DFT results

| Formula | Symmetry | System | Theory | Remark | Result | observed |
|---|---|---|---|---|---|---|
| MnCr2Se4 | C2/m | (20-1) surface, ending in Se over Cr, Se and Mn and, on the other side, ending in Se over Cr | DFT (r2SCAN) | - | mean surface excess energy per unit area 0.41 J/m2; mean tensile surface stress τ (in-plane average) 0.7 N/m | - |
| PbYb2S4 | Pnma | (001) surface, ending in Pb over S, S and 2 Yb | r2SCAN+rVV10 | - | average surface stress (fxx + fyy)/2 (positive in tension) 0.8 N/m | - |
| AlN | - | complex of an aluminum-site vacancy and a magnesium-on-aluminum substitution | DFT (r2SCAN) | Mg_Al–v_Al(-4) may not be converged; Mg_Al–v_Al can rearrange into a lower defect; v_Al can rearrange into a lower defect | E_bind for Mg_Al′ + V_Al′′′ → (Mg_Al-V_Al)′′′′ (positive if bound) -1.35 eV | - |
| ZnGaInO4 | P2/m, no. 10 | complex of a tin-on-gallium substitution and a silicon-on-gallium substitution, long-range-ordered alloy | hybrid DFT (HSE06) | - | E_bind for Fermi level at the valence band maximum (positive if bound) -0.32 eV; E_bind for Fermi level in the middle of the gap (positive if bound) -0.32 eV; E_bind for Fermi level at the conduction band minimum (positive if bound) -0.32 eV; E_bind for neutral defects (positive if bound) -0.32 eV | - |
| SnCrO4(010) surface | Cmmm, no. 65 | terminated by O over CrSnO2 | DFT (r2SCAN) | - | average surface stress (fxx + fyy)/2 (positive in tension) 1.9 N/m | - |
| FeGe2 | I4/mcm | (100) surface, ending in Ge over Fe | DFT (r2SCAN) | - | average surface stress (fxx + fyy)/2 (positive in tension) 0.0 N/m | - |
| Si2N2O | Cmc21 | C on N's site next to interstitial H | DFT (r2SCAN) | - | E_bind for C_N′ + H_i^{•} → (C_N-H_i)^{×} (positive if bound) 2.79 eV | - |
| Pt2KS3 | R-3m, no. 166 | chlorine-on-sulfur substitution | r2SCAN with HSE06 band edges | - | (0/+) defect level above the top of the valence band 1.15 eV; (0/+) defect level below the bottom of the conduction band 0.96 eV; (-/0) defect level above the top of the valence band 1.79 eV; (-/0) defect level below the bottom of the conduction band 0.32 eV | - |
| ReNa3Rb2O6 | C2/m, no. 12 | sodium on the rubidium site, defect formation energy minimized over growth conditions | r2SCAN with HSE06 band edges | - | E_form (EF at midgap) -0.02 eV | - |
| Ba0.5Sr0.5WO4 | I4_1/a, no. 88 | disordered solid solution | DFT (r2SCAN) | - | average Sr–O bond length 2.63 Å; average Ba–O bond length 2.74 Å | - |
| CdSiP2 chalcopyrite | - | - | DFT (r2SCAN) | - | heat of formation -0.29 eV/atom | formation enthalpy -108.8 kJ/mol |
| MoZrO5(100) surface | C2/c, no. 15 | terminated by O over O and ZrMoO, from the bulk band edges | hybrid DFT (HSE06) | - | electron affinity (EA) 4.45 eV | - |
| InZnSbF6 | P3, no. 143 | - | r2SCAN+rVV10 | - | dNN(Zn–F) 1.98 Å; dNN(Sb–F) 2.03 Å; dNN(In–F) 2.44 Å | - |
| RhFeCa2O6 | P-1, no. 2 | - | DFT (r2SCAN) | - | dNN(Fe–O) 1.88 Å; dNN(Rh–O) 1.95 Å; dNN(Ca–O) 2.28 Å | - |
| SnSr2O4 | Cmce, no. 64 | chlorine-on-oxygen substitution, 8f (0, 0.16, 0.05), growth conditions giving the lowest defect formation energy | r2SCAN with HSE06 band edges | - | charge-state +1 formation energy (EF at the VB maximum) -1.40 eV; charge-state -1 formation energy (EF at the VB maximum) 7.40 eV | - |
| VO(101) surface | Pmmn, no. 59 | terminated by VO over VO, from the bulk band edges | r2SCAN+U | - | ionization energy 2.23 eV | - |
| YNa2KSi6O15 | Imma, no. 74 | oxygen-site vacancy, lattice site 8h, frac. coords 0 0.12 0.41, in the growth limit where the defect forms most readily | r2SCAN with HSE06 band edges | further charges may be stable | charge-state +2 formation energy (EF at the VB maximum) -5.52 eV; charge-state 0 formation energy (EF at the VB maximum) 1.30 eV | - |
| CdMg2Se3 | Cc, no. 9 | magnesium-site vacancy, Wyck. 4a, frac. coords. 0 0.08 0 | r2SCAN+rVV10 with HSE06 band edges | - | no. of unpaired e⁻ (charge +2) 0.00; no. of unpaired e⁻ (charge -1) 1; no. of unpaired e⁻ (charge -2) 0.00 | - |
| Sr3Li4Si2N6(110) surface | C2/m, no. 12 | terminated by half a layer of Sr over N, from the bulk band edges | hybrid DFT (HSE06) | - | ionization energy 2.25 eV | - |
| murdochite-type MnNi6O8(100) surface | - | terminated by Ni2MnO4 over O and, on the other side, terminated by O over Ni4O2 | r2SCAN+U | - | mean surface excess energy per unit area 1.18 J/m2; ESS − EV (filled surface states) 0.32 eV; energy of the lowest unoccupied surface state below the CBM 0.63 eV; mean tensile surface stress τ (in-plane average) 2.6 N/m | - |
| Cu2BiLaO2S2 | P4mm, no. 99 | bismuth-site vacancy, defect formation energy minimized over growth conditions | r2SCAN with HSE06 band edges | further charges may be stable | E_form (EF at midgap) 2.39 eV | - |
| CuC2NH2Br(11-1) surface | P-1, no. 2 | terminated by Cu over NH | r2SCAN+rVV10 | - | average surface stress (fxx + fyy)/2 (positive in tension) -0.1 N/m | - |
| Al2CaGe2O8(10-10) surface | P-3, no. 147 | terminated by half a layer of CaO2 over AlGeO, from the bulk band edges | DFT (r2SCAN) | - | ionization energy 7.22 eV | - |
| Pt3La2Ge(001) surface | Pmm2, no. 25 | terminated by Pt over Ge and, on the other side, terminated by La over Pt | DFT (r2SCAN) | - | mean surface excess energy per unit area 1.36 J/m2; mean tensile surface stress τ (in-plane average) 0.1 N/m | - |
| In2MoO10Te2 | P2_1/c, no. 14 | - | r2SCAN+rVV10 | - | average volume per atom 13.4 Å³/atom | volume 13.66 Å³/atom (293 K, diffraction) |
| MnTi4P6O24(01-12) surface | R-3, no. 148 | terminated by P over 2 O, from the bulk band edges | hybrid DFT (HSE06) | - | ionization energy 10.37 eV | - |
| CdGeN2 | I-42d | Mn on Ge's site | r2SCAN with HSE06 band edges | - | (+/2+) defect level above the top of the valence band 0.48 eV; (+/2+) defect level below the bottom of the conduction band 1.54 eV; (0/+) defect level above the top of the valence band 1.94 eV; (0/+) defect level below the bottom of the conduction band 0.08 eV | - |
| W2Sr3O9 | C2/c, no. 15 | lanthanum-on-strontium substitution, 4e (0, 0.24, 0.25), under optimal growth conditions for forming this defect | r2SCAN with HSE06 band edges | further charges may be stable | charge-state +1 formation energy (EF at the VB maximum) -3.50 eV; charge-state 0 formation energy (EF at the VB maximum) 0.21 eV; charge-state -1 formation energy (EF at the VB maximum) 5.12 eV | - |
| calcium ferrite-type Al2MgO4 | Pnma, no. 62 | magnesium-site vacancy | r2SCAN with HSE06 band edges | further charges may be stable | no. of unpaired e⁻ (charge +2) 0.00; no. of unpaired e⁻ (charge 0) 0.00; no. of unpaired e⁻ (charge -1) 1; no. of unpaired e⁻ (charge -2) 0.00 | - |
| BaN3Cl(001) surface | P2_1/m, no. 11 | terminated by N over 2 N, from the bulk band edges | hybrid DFT (HSE06) | - | electron affinity (EA) 1.45 eV | - |
| Cu3Tb3Sb4(110) surface | I-43d, no. 220 | terminated by half a layer of TbCu over Sb, from the bulk band edges | hybrid DFT (HSE06) | 4f levels left out | electron affinity (EA) 3.34 eV | - |
| PtSi3P2 | P1, no. 1 | - | DFT (r2SCAN) | - | energy above the convex hull 0.0 meV/atom; cohesion energy 4.87 eV/atom; density 5.51 g/cm3; ΔHf (incl. SOC) -0.456 eV/atom | - |